Simulation summary

Task: estimate the OFR2 result for Sc₃PdAl₃Si₂ (P6̄2m, no. 189) (remark: doubtful: it includes the strain energy of another functional's geometry).
Answer: formation energy -0.80 eV/atom

Task: estimate the rev-vdW-DF2 result for La₂ZnIn (P4/mmm, no. 123) (remark: doubtful: it includes the strain energy of another functional's geometry).
Answer: formation energy -0.43 eV/atom

Q: What does TM give for Mn₂CoIrNi₅ (Cm, no. 8) (remark: doubtful: it includes the strain energy of another functional's geometry)?
A: The formation energy is -0.03 eV/atom.

Task: estimate the SCAN result for AuGaTe2 (Ibam) (remark: doubtful: it includes the strain energy of another functional's geometry).
Answer: formation energy -0.26 eV/atom

Task: estimate the N12 result for Mn₃Ga₂Al₂ (C2/m, no. 12) (remark: doubtful: it includes the strain energy of another functional's geometry).
Answer: formation energy -0.21 eV/atom

Q: What does PET-OMat-S (machine-learned potential) give for Ga₆PSb₄As (C2, no. 5)?
A: The formation energy is -0.19 eV/atom.

Task: estimate the HSE06 hybrid DFT result for In₄AlN₂As₃ (R3m, no. 160) (remark: doubtful: it includes the strain energy of another functional's geometry).
Answer: formation energy -0.09 eV/atom

Task: estimate the BEEF-vdW result for La₃Y₅Ge₃Se₅ (Cm, no. 8) (remark: doubtful: it includes the strain energy of another functional's geometry).
Answer: formation energy -1.51 eV/atom

Task: estimate the GGA-PBEsol result for Ba₂Sr₃Ca₄ (C2/m, no. 12).
Answer: formation energy 0.02 eV/atom

Q: What does HSE06 hybrid DFT give for La₂AlSi (P2₁/m, no. 11) (remark: doubtful: it includes the strain energy of another functional's geometry)?
A: The formation energy is -0.69 eV/atom.

Task: estimate the r2SCAN meta-GGA result for MgCdZnS₃ (Imm2, no. 44).
Answer: formation energy -1.13 eV/atom

Q: What does PET-OMAD-S (machine-learned potential) give for Sr4SeTe3 (Cmmm)?
A: The formation energy is -1.81 eV/atom.

Task: estimate the GGA-PBEsol result for ordered ZnSe₀.₄Te₀.₆ (Imm2, no. 44).
Answer: formation energy -0.49 eV/atom

Q: What does r2SCAN meta-GGA give for Sc₄SbTeS₂ (P2/m, no. 10)?
A: The formation energy is -1.66 eV/atom.

Q: What does HSE06 hybrid DFT give for CuAu-ordered copper indium sulfide?
A: The formation energy is -0.64 eV/atom.
As measured, CuInS2 (I-42d) has a formation enthalpy of -222 kJ/mol (give or take 0.034, from 902 to 1,110 K, by Knudsen-cell mass spectrometry).

Q: What does BEEF-vdW give for Ba2Ag2Al2Ga3Sn (C2) (remark: doubtful: it includes the strain energy of another functional's geometry)?
A: The formation energy is -0.33 eV/atom.

Q: What does MACE-MPA-0 (machine-learned potential) give for Ca₃MgHg₄As₄ (P1, no. 1)?
A: The formation energy is -0.50 eV/atom.

Q: What does MS2 give for SrSiAs₂ (I4̄2d, no. 122) (remark: doubtful: it includes the strain energy of another functional's geometry)?
A: The formation energy is -0.64 eV/atom.

Q: What does PBEsol+D3(BJ) give for SnSeO₅ (C2/c, no. 15) (remark: doubtful: it includes the strain energy of another functional's geometry)?
A: The formation energy is -1.03 eV/atom.

Q: What does DFT-LDA give for cesium hexafluorostannate (P3̄m1, no. 164)?
A: The formation energy is -2.99 eV/atom.

Task: estimate the rVV10 result for an ultrathin sheet of ordered MoS₀.₅SeTe₀.₅ (C2/m, no. 12) (1 layer thick).
Answer: formation energy -0.47 eV/atom

Task: estimate the r2SCAN meta-GGA result for Ba₃InSb₂O₉ (P3̄m1, no. 164).
Answer: formation energy -2.33 eV/atom

Task: estimate the GGA-PBEsol result for Sn6Se5 (C2/m).
Answer: formation energy -0.32 eV/atom

Q: What does GGA-PBEsol give for Ba₃PbV₂O₈ (Amm2, no. 38)?
A: The formation energy is -2.50 eV/atom.